Calculations on MgZn2S3 in Cmc21 with G₀W₀@r2SCAN (with r2SCAN's spin-orbit coupling added) yield a computed G0W0+SOC direct band gap of 4.32 eV and a computed direct QP gap minus fundamental QP gap (G_0W_0, SOC included) of 0.00 eV. With r²SCAN, we obtain for defect chalcopyrite ZnAl2Te4 a crystal density of 4.81 g/cm3, an E_hull (compound itself excluded from the hull) of -15 meV atom⁻¹ and an atomisation energy per atom of 3.11 eV per atom. In experiments on it, the density is 4.95 g/cm³ (defect chalcopyrite, structure assignment uncertain). Calculations on trigonal GeSb4Te7 with HSE06 yield a computed Eg (direct) of 0.38 eV and a computed electronic band gap Eg with SOC included of 0.06 eV. In experiments on GeSb4Te7 (amorphous), the optical gap is 0.5 eV (film, optical transmission). Calculations on FeZr7O16 in P1 with r²SCAN yield a formation energy from the elements of -3.38 eV per atom. With r²SCAN, we obtain for PdCd3 in I4/mmm a magnetic moment per atom of 0.00 μB per atom. Calculations on Ba7ScW8O32 in I-4 with B3LYP yield a formation energy from the elements of -2.86 eV per atom. With r²SCAN, we obtain for the (101) surface plane of Hf5ZrN6 in C2/m a surface energy γ of 1.63 J/m^2. Calculations on MnGa4O8 in C2/m with r²SCAN yield a crystal density of 5.44 g/cm3, an E_hull (compound itself excluded from the hull) of 8 meV atom⁻¹ and an atomisation energy per atom of 4.93 eV per atom. With the study of adsorption in HSE06 (starting from r2SCAN's structures), we obtain for the (001) surface plane of WRh2Zn in P4/mmm a HSE06 adsorption energy of H of -0.50 eV, a CO adsorption energy (HSE06) of -1.471 eV and a HSE06-calculated ΔE_H* − ΔE_CO* of 0.97 eV. Calculations on the (010) surface plane of Ir4Al13 in C2/m with r²SCAN yield a workfunction of 4.30 eV. Calculations on ScMo in P4/nmm with r2SCAN+rVV10 yield a Wulff shape elongation of 1, an equilibrium crystal shape (ECS) flatness of 1.87, a Wulff area ratio A_{hkl}/A_total for the dominant form of 46 %, a weighted surface energy γ̄ (Wulff shape) of 1.578 J/m^2, a nanoparticle formation energy (size 5 nm) of 0.299 eV per atom and a Wulff crystal sphericity of 0.85. With r2SCAN+rVV10, we obtain for TlSbP2S6 in P21 a formation energy from the elements of -0.39 eV per atom. With r²SCAN, we obtain for the (110) surface plane of full-Heusler Co2FeSn a workfunction of 4.62 eV. With the study of adsorption in HSE06+D4 (starting from r2SCAN's structures), we obtain for the (001) surface plane of Hf4BN2 in C2/m an adsorption energy ΔE_H calculated with HSE06+D4 of -1.586 eV. With r2SCAN+rVV10, we obtain for SrPd2In in Pnma a bulk elastic modulus of 69 GPa. With r²SCAN, we obtain for CaZrP2 in R-3m a mean atomic volume of 21.3 Å³/atom. With r²SCAN, we obtain for the neutral Pd vacancy in La3Pd2Al9 in Immm (Pd-rich) a formation energy E_f of 2.60 eV. Calculations on the (01-11) surface plane of GeSi3O8 in P3221 with r²SCAN yield a surface energy γ of 1.58 J/m^2. With r2SCAN+rVV10, we obtain for the (310) surface plane of Y2MgSe4 in Fd-3m a surface energy γ of 0.77 J/m^2. With an optimally tuned hybrid (PBE-based), we obtain for Ag2GeO3 in P212121 an optimally tuned short-range exact-exchange fraction of 39.1 % and a second central moment of the Wannier function used in the tuning procedure of 0.72 Å². Calculations on NiIrGa in C2/m with r²SCAN yield a highest magnetic moment on any atom of 0.75 μ_B, a spontaneous magnetization of 0.18 T, a modulus of the electron spin polarization P(EF) of 23 % and a magnetic energy difference ΔE = E_other − EFM (lowest-energy other order) of 28 meV per magnetic atom. Calculations on RbAlO2 in I-42d with r²SCAN yield a G of 30 GPa and a Young's modulus of 79 GPa. With r2SCAN+rVV10, we obtain for HgCdSbBr in Pmma a formation energy from the elements of -0.36 eV per atom. With HSE06, we obtain for As2Te3O11 in P-1 a computed energy gap of 4.65 eV. With RPA on RPBE's orbitals, for r2SCAN+rVV10's lowest face, we obtain for zinc-blende MgS a RPA surface energy of 0.73 J/m^2. Calculations on Ra3In4O9 in R-3m with r²SCAN yield a crystal density of 8.40 g/cm3, an E_hull (compound itself excluded from the hull) of 0 meV atom⁻¹ and an atomisation energy per atom of 4.65 eV per atom. With RPBE, we obtain for the (001) surface plane of Pd7Au4Cd in P-1 a surface energy γ of 0.78 J/m^2. Calculations on 10H-SiC in P3m1 with r2SCAN+rVV10 yield a mean atomic volume of 10.3 Å³/atom. Experimentally, it has a volume of 10.34 Å³/atom (diffraction). With r2SCAN+rVV10, we obtain for CdAl4P4Se in Cm a formation energy from the elements of -0.70 eV per atom. With r²SCAN, we obtain for SrRuSi in P4/nmm a bulk elastic modulus of 33 GPa. Calculations on Cu5Au in Cmmm with r²SCAN yield a crystal density of 11.38 g/cm3, an E_hull (compound itself excluded from the hull) of 8 meV atom⁻¹, an atomisation energy per atom of 3.84 eV per atom and an electronic DOS g(EF) of 0.30 per eV per atom. Calculations on Ta2VB2 in P4/mbm with r²SCAN yield a formation energy from the elements of -0.82 eV per atom.